Calculated properties

Within DFT (PBEsol), Ag₅AlF₈ [C2/m] is found to have an effective mass of electrons of 0.52 m0.
Within MACE-MPA-0 (machine-learned potential), SrMgO4 [C2] is found to have an E_f of -1.82 eV per atom.
Within HISS, Ag10InSn [C2/m] is found to have a N(E) within ~0.4 eV of E_F of 0.216 states/eV per atom.
CdI2-type silicon disulfide [P3̄m1] (+1% uniaxial strain along [11-20], other dimensions held) was studied in BEEF-vdW (remark: without LO-TO splitting), where its ω_max(Γ) equals 558 cm-1. Experiment gives unstrained SiS2 (bulk chain structure of edge-sharing tetrahedra, Ibam) a highest zone-centre phonon of 630 cm⁻¹ (Raman).